DFT results

When the (100) surface of Na2CN2 [C2/m] (7.1 Å film) is calculated with r2SCAN+D3(BJ), the EA is 1.4 eV.
When the (010) surface of K2PdS2 [Cmc21] (17.2 Å film) is calculated with TASK, the EA is 2.1 eV.
We ran r²SCAN on a thin (001)-oriented layer of CsLiPbSe2 (about 10 Å thick (on the ordered crystal's own axes)) and found that its EA is 2.1 eV.
We ran vdW-DF-cx on the (110) facet of Sb2OS2 [Cmc2_1, #36] (7.4 Å film) and found that its EA is 3.7 eV.
We ran r²SCAN on a nanosheet of Mo2SSeTe2 (remark: doubtful) and found that its EA is 4.0 eV.
When the (100) facet of Cd2SnSiP4 [I-4, #82] (11.5 Å film) is calculated with r²SCAN, the EA is 4.1 eV.
In the lab, KBr (Fm-3m) shows an electron affinity of 0.9 eV (published photoelectric threshold minus luminescence-excitation gap). We ran PBEsol+D3(BJ) on the (001) surface of rock-salt KBr [Fm-3m] (16.4 Å film) and found that its EA is 0.9 eV.
When the (010) facet of Rb2LiVS4 [Fddd, #70] (6.5 Å film) is calculated with HSE, the EA is 2.8 eV.
When the (100) surface of Cd2ZnSeTe2 [I-4m2] (11.0 Å film) is calculated with rVV10, the EA is 4.3 eV.
We ran BEEF-vdW on a sheet of ZrBrCl [R3m] (1 layer) (remark: doubtful) and found that its EA is 3.6 eV.
We ran HSE on a thin (100)-oriented layer of Ba2SrS3 (about 11 Å thick ({110} on the underlying cubic axes)) and found that its EA is 1.6 eV.
We ran GGA-PBEsol on the (100) facet of ScNbCo2Sb2 [Pmn2_1, #31] (10.5 Å film) and found that its EA is 4.0 eV.